Simulation summary

| Formula | Symmetry | Case | Method | Result | measured |
|---|---|---|---|---|---|
| MnPtAs | P4₂/mmc | on the lattice of MnPtSb | revTPSS | net magnetic moment μ 1.55 μB/atom | - |
| AuCuSn₂ | Pmma | +1.5% uniaxial strain along [010] | PBE+rVV10L | density of electronic states g(E) within roughly 0.2 eV on either side of the Fermi level 0.367 states/eV per atom | - |
| Sr₂PbTiO₆ | P4mm | - | DFT (PBEsol) | mean atomic volume 14.1 Å³ per atom | - |
| NbMoSe₄ | Cm | - | rev-vdW-DF2 | formation enthalpy -0.75 eV/atom | - |
| Al₂NP | P3m1 | +1.5% biaxial strain in the (0001) plane | DFT (PBE) | mean atomic volume 15.7 Å³ per atom | - |
| α-Ga2O3 | R-3c | +3% shear strain between [0001] and [1-100] | PET-MAD-S 1.6 (machine-learned potential) | E_strain 2.245 meV per atom; shear stress σ_s 2.469 GPa | - |
| Cs₂PbGeI₆ | Fm3̄m | +3% biaxial strain in the (001) plane | vdW-DF-cx | electron effective mass 0.13 mₑ | - |
| zinc-blende gallium monoarsenide | - | - | vdW-DF-cx | G_VRH 41.75 GPa; VRH-averaged elastic modulus E 103.8 GPa; C11 106.1 GPa; C12 48.24 GPa; C44 53.40 GPa | shear modulus 46.6 GPa, Young's modulus 120 GPa (zincblende), C11 118 GPa (cubic, single crystal, 298 K), C12 53.2 GPa, C44 59.44 GPa (zincblende, single crystal, 298 K, adiabatic) |
| Ge₂Sc₂Te₅ | P3̄m1 | +0.75% uniaxial strain along [0001] | DFT-LDA | axial stress under uniaxial loading (tensile positive) 0.413 GPa | - |
| SnZnO2 | P4/nmm | - | PBE+D3(BJ) | formation enthalpy -1.21 eV/atom | - |
| CsCl-type TlBr | Pm-3m | - | PBE0 | computed min. direct gap 2.931 eV | smallest direct gap 3.05 eV (optical) |
| PtCu₃Sn₄ | P2/m | - | PET-OMat-S (machine-learned potential) | minimum optical phonon frequency ω_min at the Γ point (imaginary modes negative) 42.61 cm⁻¹ | - |